Simulation summary

According to r2SCAN+rVV10, β-Si3N4 (P63/m) has a calculated widest gap in the density of states around E_F of 4.963 eV and a calculated HOMO-LUMO energy gap ΔE_HL of 4.963 eV. In the lab, Si3N4 (amorphous) shows a band gap of 5.0 eV (stoichiometric).
At the LDA level, CuSnSbSe₃ (P2₁/m, No. 11) shows a calculated widest gap in the density of states around E_F of 0.287 eV and a calculated HOMO-LUMO energy gap ΔE_HL of 0.287 eV.
At the HSE06 level, a substitutional Au impurity at the Pb site (site 3 of 5) in Pb₅CdSe₃Te₃ (Pmm2, No. 25) (1 in 10) shows a calculated widest gap in the density of states around E_F of 0.600 eV and a calculated HOMO-LUMO energy gap ΔE_HL of 0.000 eV.
According to HSE06, wurtzite-stannite Cu₂ZnGeS₄ has a calculated widest gap in the density of states around E_F of 1.845 eV and a calculated HOMO-LUMO energy gap ΔE_HL of 1.845 eV. Experimentally, Cu2ZnGeS4 (Pmn21) has a band gap of 2.1 eV (orthorhombic).
At the r2SCAN level, a substitutional H impurity at the O site (site 3 of 4) in CaAl₂O₄ (P2₁/m, No. 11) (1 in 16) shows a calculated widest gap in the density of states around E_F of 4.853 eV and a calculated HOMO-LUMO energy gap ΔE_HL of 0.706 eV.
At the HSE06 level, neutral interstitial H in cryolite-type Na₃FeF₆ (40-atom cell) shows a calculated widest gap in the density of states around E_F of 2.058 eV, a calculated HOMO-LUMO energy gap ΔE_HL of 0.632 eV, a total magnetic moment per cell of 19 μB and a highest spin magnetic moment among all atomic sites of 4.266 μB.
At the rev-vdW-DF2 level, Ge₅Si₇ (P4̄m2, No. 115) shows a calculated widest gap in the density of states around E_F of 0.395 eV and a calculated HOMO-LUMO energy gap ΔE_HL of 0.395 eV.
At the r2SCAN level, Na₇PbLi₈S₈ (C2/m, No. 12) (close pair) shows a calculated widest gap in the density of states around E_F of 1.777 eV and a calculated HOMO-LUMO energy gap ΔE_HL of 1.208 eV.
According to HSE06, a neutral U vacancy in Cs2UO2Cl4 (C2/m) (36-atom cell) has a calculated widest gap in the density of states around E_F of 1.868 eV and a calculated HOMO-LUMO energy gap ΔE_HL of 1.059 eV.
According to revPBE0, a substitutional Te impurity at the Cu site in AgCu₂PS₄ (Pmn2₁, No. 31) (1 in 8) has a calculated widest gap in the density of states around E_F of 1.583 eV, a calculated HOMO-LUMO energy gap ΔE_HL of 1.429 eV, a total magnetic moment per cell of 1 μB and a highest spin magnetic moment among all atomic sites of 0.285 μB.
According to PBE0, LaScNiS₃ (P2₁/m, No. 11) has a calculated widest gap in the density of states around E_F of 0.474 eV and a calculated HOMO-LUMO energy gap ΔE_HL of 0.474 eV.
At the PBEsol level, a substitutional Pb impurity at the Cu site in CuCdAlTe₃ (Cm, No. 8) (1 in 6) shows a calculated widest gap in the density of states around E_F of 0.501 eV and a calculated HOMO-LUMO energy gap ΔE_HL of 0.000 eV.
At the HSE06+D3(BJ) level, ordered ZnSe₀.₇₅Te₀.₂₅ (Pmm2, No. 25) shows a calculated widest gap in the density of states around E_F of 2.174 eV and a calculated HOMO-LUMO energy gap ΔE_HL of 2.174 eV.
At the RS-DDH level, a neutral Sn vacancy (site 2 of 2) in MgSn₂O₅ (Cmc2₁, No. 36) (32-atom cell) shows a calculated widest gap in the density of states around E_F of 3.815 eV, a calculated HOMO-LUMO energy gap ΔE_HL of 3.815 eV, a total magnetic moment per cell of 2 μB and a highest spin magnetic moment among all atomic sites of 0.556 μB.
According to DD-r2SCANH, Sc3GaAl2N6 (P-3m1) has a calculated widest gap in the density of states around E_F of 2.192 eV and a calculated HOMO-LUMO energy gap ΔE_HL of 2.192 eV.
At the HISS level, a substitutional Mg impurity at the Bi site in Bi₂Se₃O₁₀ (C2/c, No. 15) (1 in 4) shows a calculated widest gap in the density of states around E_F of 3.977 eV, a calculated HOMO-LUMO energy gap ΔE_HL of 1.790 eV, a total magnetic moment per cell of 1 μB and a highest spin magnetic moment among all atomic sites of 0.253 μB.
According to HISS, N substituting for O (site 3 of 3) in Ca3ZnO4 (Pmn21) (1 in 16) (remark: doubtful) has a calculated widest gap in the density of states around E_F of 3.351 eV.
According to HSE06, a substitutional Rb impurity at the Sr site in SrGe₂O₅ (C2/c, No. 15) (1 in 4) (remark: doubtful) has a calculated widest gap in the density of states around E_F of 2.099 eV.
At the HSE06 level, a substitutional Si impurity at the Sn site in Sr₂SnO₄ (P4₂/ncm, No. 138) (1 in 4) shows a calculated widest gap in the density of states around E_F of 4.649 eV and a calculated HOMO-LUMO energy gap ΔE_HL of 4.649 eV. In experiments on undoped Sr2SnO4 (Cmce), the optical gap is 4.6 eV (roughly, at an unstated temperature, by optical absorption).
According to WC, a substitutional Ge impurity at the As site (next to 4 Al) in ordered In₀.₂₅Al₀.₇₅As₀.₅Sb₀.₅ (P3m1, No. 156) (1 in 8) has a calculated widest gap in the density of states around E_F of 0.254 eV and a calculated HOMO-LUMO energy gap ΔE_HL of 0.000 eV.
At the r2SCAN50 level, a substitutional N impurity at the O site (site 1 of 3) in V₂O₅ (Fdd2, No. 43) (10% N) shows a calculated widest gap in the density of states around E_F of 5.671 eV, a calculated HOMO-LUMO energy gap ΔE_HL of 5.671 eV, a total magnetic moment per cell of 1 μB and a highest spin magnetic moment among all atomic sites of 0.719 μB. Measurements on undoped V2O5 (orthorhombic Pmmn) find an optical gap of 2.11 eV (powder, 300 K, UV-vis diffuse reflectance).
According to HSE06, a substitutional Li impurity at the Zn site (site 1 of 3) in HgZn₅Te₆ (R3, No. 146) (1 in 10) has a calculated widest gap in the density of states around E_F of 1.713 eV and a calculated HOMO-LUMO energy gap ΔE_HL of 0.000 eV.
At the SCAN level, a neutral Sc vacancy (site 3 of 3) in Sc₅AlN₆ (Pmmm, No. 47) (48-atom cell) (remark: doubtful: the moment doesn't fit the electron count, so bands are partly filled on this k-mesh) shows a calculated widest gap in the density of states around E_F of 0.769 eV and a calculated HOMO-LUMO energy gap ΔE_HL of 0.000 eV.
At the HSE06 level, NaLuPd₆O₈ (Pm3̄, No. 200) shows a calculated widest gap in the density of states around E_F of 0.522 eV and a calculated HOMO-LUMO energy gap ΔE_HL of 0.522 eV.
According to HSE06, a substitutional Zn impurity at the Cd site (site 1 of 3) in ordered Cd₀.₃₇₅Hg₀.₆₂₅Se (Pm, No. 6) (1 in 6) has a calculated widest gap in the density of states around E_F of 0.422 eV and a calculated HOMO-LUMO energy gap ΔE_HL of 0.422 eV.
According to HSE06, a substitutional Pt impurity at the Rh site in YRhF₆ (R3̄, No. 148) (1 in 4) (remark: doubtful: it relaxed to a cell whose proportions differ from the given one's by over 8%) has a calculated widest gap in the density of states around E_F of 2.637 eV, a calculated HOMO-LUMO energy gap ΔE_HL of 2.637 eV, a total magnetic moment per cell of 1 μB and a highest spin magnetic moment among all atomic sites of 0.640 μB.
At the LDA level, a substitutional P impurity at the N site in CuH₆N₂Br (C2/c, No. 15) (1 in 12) shows a calculated widest gap in the density of states around E_F of 2.126 eV and a calculated HOMO-LUMO energy gap ΔE_HL of 2.126 eV.
According to HSE06, neutral antisite Te on the Zn sublattice (site 2 of 2) in ordered Hg₀.₅Zn₀.₅Te (C222, No. 21) (24-atom cell) has a calculated widest gap in the density of states around E_F of 0.665 eV and a calculated HOMO-LUMO energy gap ΔE_HL of 0.665 eV.
According to LDA, GaPOS3 (P1) has a calculated widest gap in the density of states around E_F of 2.763 eV and a calculated HOMO-LUMO energy gap ΔE_HL of 2.763 eV.
According to BEEF-vdW, Ge₂Si (C222₁, No. 20) has a calculated widest gap in the density of states around E_F of 0.813 eV and a calculated HOMO-LUMO energy gap ΔE_HL of 0.813 eV.
According to PBEsol, a substitutional Sc impurity at the W site in a sheet of WMo₂S₆ (1 in 4) has a calculated widest gap in the density of states around E_F of 1.010 eV and a calculated HOMO-LUMO energy gap ΔE_HL of 0.000 eV.
At the MVS level, Bi substituting for Ta (3-fold site) in Ba5Ta4O15 (P-3m1) (1 in 4) shows a calculated widest gap in the density of states around E_F of 2.811 eV and a calculated HOMO-LUMO energy gap ΔE_HL of 2.811 eV. In experiments on undoped Ba5Ta4O15 (P-3m1), the band gap is 4.5 eV (powder, diffuse reflectance).